Computed values

| formula | symmetry | case | experiment | theory | remark | result |
|---|---|---|---|---|---|---|
| intermetallic Nb₁₄WRh | No. 65 | neutral interstitial helium atom (Heᵢ), 32-atom cell, from the pure elements | - | PBEsol | - | defect formation energy 3.24 eV |
| C15 TaV₂ | - | manganese substituting for tantalum (Mn_Ta), 1 in 8 | - | r2SCAN+rVV10 | - | substitution energy 0.68 eV |
| intermetallic La₂Rh₂Au | No. 65 | (110) face, 3.8 Å film | - | HSE06 | doubtful: it includes the strain energy of another functional's geometry | surface energy 1.01 J/m2 |
| intermetallic MgCd₈ | No. 139 | - | - | SevenNet-l3i5 (machine-learned potential) | - | volume 22.4 Å³/atom |
| A-type yttrium sesquioxide | - | hydrogen substituting for oxygen (H_O) (6-fold site), 3.7% H | undoped Y2O3 (Ia-3): optical gap 5.61 eV (polycrystal, Tauc analysis of the UV absorption edge) | HSE06 | - | calculated widest gap near the Fermi level 5.103 eV; calculated gap between filled and empty levels 0.207 eV; net spin moment of the cell 1 μB; largest spin moment on one atom 0.095 μB |
| hafnium niobium tin sulfide (Hf₂NbSnS₈) | No. 10 | 2D form, 1 layer | - | HSE06+D3(BJ) | - | density of states within about 0.2 eV of the Fermi level 0.178 states/eV per atom |
| intermetallic GaAg₃ | No. 221 | - | - | PBEsol | - | calculated band gap 0.00 eV |
| D022 vanadium trialuminide | - | zinc substituting for aluminum (Zn_Al) (site 2 of 2), 1 in 27 | - | r2SCAN | - | substitution energy 0.41 eV |
| titanium nickel silicide (TiNi₃Si₄) | No. 26 | neutral nickel monovacancy (V_Ni) (12-fold site), 32-atom cell, from the pure elements | - | MACE-MPA-0 (machine-learned potential) | - | defect formation energy 1.69 eV |
| rhodium aluminum silicide (Rh₂Al₂Si) | No. 164 | - | - | PBEsol | - | volume 14.7 Å³/atom |
| intermetallic Mg₃Rh₂Zn₄ | No. 12 | (100) face, 12.5 Å film | - | HSE12s | - | density of states within about 0.2 eV of the Fermi level 0.268 states/eV per atom |
| germanium(II) sulfide (GeS) | - | 2D form | - | PBEsol | - | lattice constant a 3.729 Å; lattice constant b 5.492 Å; mean distance to the nearest neighbour 2.372 Å; height between the outermost atoms 2.424 Å; mean distance from Ge to its 3 nearest neighbours 2.460 Å |
| ScZr9In2 | P4/mmm | neutral Zr-on-In antisite, 24-atom cell, from the pure elements | - | MACE-MPA-0 (machine-learned potential) | - | defect formation energy 1.32 eV |
| K₂HOBr | No. 11 | (100) face, 6.3 Å film | - | HSE06 | - | calculated smallest direct gap 4.646 eV |
| SnGe3 | Pmm2 | - | - | LDA | doubtful: it includes the strain energy of another functional's geometry | energy of formation 0.07 eV/atom |
| intermetallic Hf₆PtBi | No. 200 | palladium substituting for platinum (Pd_Pt), 1 in 4 | - | HSE06 | - | density of states within about 0.4 eV of the Fermi level 0.607 states/eV per atom |
| BaMg6Ag4 | P-6m2 | - | - | LDA | doubtful: it includes the strain energy of another functional's geometry | energy of formation -0.21 eV/atom |
| intermetallic MnFe₄Ni | No. 2 | - | - | PBEsol | doubtful | density of states within about 0.4 eV of the Fermi level 1.303 states/eV per atom; largest spin moment on one atom 1.995 μB |
| nickel gallium fluoride (NiGaF₆) | No. 148 | - | - | PBEsol | - | net moment 0.12 μB/atom |
| moly disilicide (MoSi₂) | No. 62 | (001) face, 16.7 Å film | MoSi2 (I4/mmm): work function 4.5 eV | BLYP | - | work function 3.43 eV |
| Mg4Pt2Ag | R-3m | Ni substituting for Ag, 1 in 4 | - | SevenNet-l3i5 (machine-learned potential) | - | substitution energy 0.25 eV |
| Sc8P3Te3S | R-3m | neutral S interstitial, 30-atom cell | - | HSE06 | - | density of states within about 0.4 eV of the Fermi level 0.363 states/eV per atom |
| tungsten(IV) selenide (WSe₂) | - | 2D form | - | r2SCAN | - | electron affinity 3.68 eV |
| Ti4SnN2O | P-6m2 | - | - | r2SCAN | - | density of states within about 0.2 eV of the Fermi level 0.525 states/eV per atom |